Computed values

Q: What does WC give for LiNbO3-type LiTaO3 (under biaxial strain of +1.6% in the (10-10) plane)?
A: The theoretical band gap E_g is 3.75 eV.
In experiments on unstrained LiTaO3 (R3c), the band gap is 4.7 eV.

Q: What does r2SCAN meta-GGA give for CaBeF4 (I41/a)?
A: The theoretical band gap E_g is 9.06 eV.

Task: estimate the HSE06 hybrid DFT result for K2CaIBr3 (Cm) (+2% uniaxial deformation along [010]).
Answer: theoretical band gap E_g 4.67 eV

Q: What does HSE06 hybrid DFT give for palmierite-type Sr3V2O8 (under biaxial strain of -1.2% in the (0001) plane)?
A: The theoretical min. direct gap is 5.472 eV.
When unstrained Sr3V2O8 (R-3m) is measured, the band gap is 3.75 eV (powder, UV-vis diffuse reflectance).

Q: What does mBEEF give for HfZrTaNbGe2 (C2/c)?
A: The electronic DOS in a window of about ±0.4 eV centered on the Fermi energy is 0.475 states/eV per atom and the E_mix (ref. Zr2TaNbGe2 and Hf2TaNbGe2, both Immm) is 1.389 meV per atom.

Q: What does DFT (PBEsol) give for Ca3Cd2Cu2As4 (P-3m1) (remark: without LO-TO splitting)?
A: The ω_max(Γ) is 237 1/cm.

Q: What does DFT (PBEsol) give for NaICl2 (P6_3/mmc)?
A: The formation enthalpy is -1.09 eV/atom.

Q: What does PET-OMAD-S (machine-learned potential) give for Au2GaSb (R-3m) (remark: doubtful: it relaxed to a cell whose proportions differ from the given one's by over 8%)?
A: The lowest Γ-point phonon frequency excluding acoustic modes (imaginary reported as negative) is 70.46 1/cm.

Q: What does rev-vdW-DF2 give for Cs3RbLi2P2 (Pm)?
A: The volume is 34.8 A^3/atom.

Q: What does r2SCAN+rVV10 give for Zr3MnO (Pm-3m) (-1% uniaxial deformation along [110])?
A: The volume is 17.4 A^3/atom.

Q: What does SevenNet-0 (machine-learned potential) give for PtAg2In (I-4m2) (remark: doubtful: it relaxed to a cell whose proportions differ from the given one's by over 8%)?
A: The lowest Γ-point phonon frequency excluding acoustic modes (imaginary reported as negative) is 73.11 1/cm.

Q: What does WC give for Ru2Cu (I4/mmm) (lattice parameters set to Ru2Pt values)?
A: The theoretical band gap E_g is 0.00 eV.

Q: What does HSE12s give for WTiSi2 (P2_1/m)?
A: The volume is 14.2 A^3/atom.

Q: What does rMS-RPBEl give for MgAg2GeSe4 (I-4) (remark: doubtful: it includes the strain energy of another functional's geometry)?
A: The formation enthalpy is -0.41 eV/atom.

Q: What does rSCAN give for C40 TaSi2 (P6_422)?
A: The electronic DOS in a window of about ±0.2 eV centered on the Fermi energy is 0.328 states/eV per atom.

Q: What does PET-MAD-S 1.6+D3(BJ) (machine-learned potential) give for ordered CaI0.5Cl1.5 (Cm)?
A: The formation enthalpy is -2.61 eV/atom.

Task: estimate the HISS result for SnHfO4 (Pmmm) (lattice parameters set to SnGeO4 values).
Answer: theoretical min. direct gap 6.572 eV

Q: What does LDA (VWN) give for Cd3GeN (Pm-3m)?
A: The electronic DOS in a window of about ±0.2 eV centered on the Fermi energy is 0.481 states/eV per atom.

Task: estimate the HSE12s result for V3Cr2W7 (Immm) (+2.4% biaxial strain in the (100) plane).
Answer: volume 14.6 A^3/atom

Task: estimate the DFT (PBEsol) result for ScAu5Si (P4/mmm).
Answer: formation enthalpy -0.35 eV/atom

Q: What does DFT (PBEsol) give for AuAlS2 (P4_2/m)?
A: The formation enthalpy is -0.65 eV/atom.

Q: What does HSE06 hybrid DFT give for spinel CdIn2O4 (Fd-3m)?
A: The unit-cell parameter a is 9.190 angstrom, the ρ_calc is 6.950 g/cm3, the mean nearest-neighbour (NN) spacing is 2.185 angstrom, the minimum distance from Cd to its nearest neighbors is 2.201 angstrom and the d_max from Cd to its first coordination shell is 2.201 angstrom.
Experimentally, it has a = 9.167 Å (spinel) and a density of 6.92 g/cm³ (spinel, powder).

Task: estimate the PET-OMat-S (machine-learned potential) result for ZrPd6In (P4/mmm).
Answer: volume 16.4 A^3/atom

Task: estimate the r2SCAN meta-GGA result for CdHgC4N4S4 (I-4).
Answer: lowest Γ-point phonon frequency excluding acoustic modes (imaginary reported as negative) 28.94 1/cm, direction-averaged optical dielectric constant 3.423, direction-averaged n(0) 1.850 and Δn (n_e − n_o) -0.208
When it is measured, the refractive index is 2.003 (at 530 nm, in the basal plane, 300 K).

Task: estimate the BLYP result for KLi2P (R3m).
Answer: formation enthalpy -0.70 eV/atom

Task: estimate the HSE06 hybrid DFT result for FeCo3Mn4 (Im-3m) (remark: doubtful).
Answer: formation enthalpy 0.02 eV/atom

Task: estimate the SCAN result for ordered SnS0.25Te0.75 (R-3m).
Answer: volume 29.8 A^3/atom

Task: estimate the SevenNet-0 (machine-learned potential) result for RhNi2AgAl4 (P4/mmm).
Answer: compression modulus 141 GPa

Task: estimate the BEEF-vdW result for SrSnSe2 (R-3m) (remark: without LO-TO splitting).
Answer: ω_max(Γ) 141 1/cm

Q: What does rVV10 give for NbZrCN (R3m) (lattice parameters set to VZrCN values)?
A: The electronic DOS in a window of about ±0.2 eV centered on the Fermi energy is 0.317 states/eV per atom and the average Fermi velocity is 7.033 10⁵ m/s.

Task: estimate the DFT-LDA result for RbBrF2 (P6_3/mmc) (+0.75% shear, axes [0001] and [1-100]).
Answer: E_strain -0.004 meV per atom and shearing stress -0.019 GPa

Q: What does DFT (PBEsol) give for BaPb3Se4 (Cmmm) (remark: doubtful)?
A: The CBM effective mass is 0.14 m0.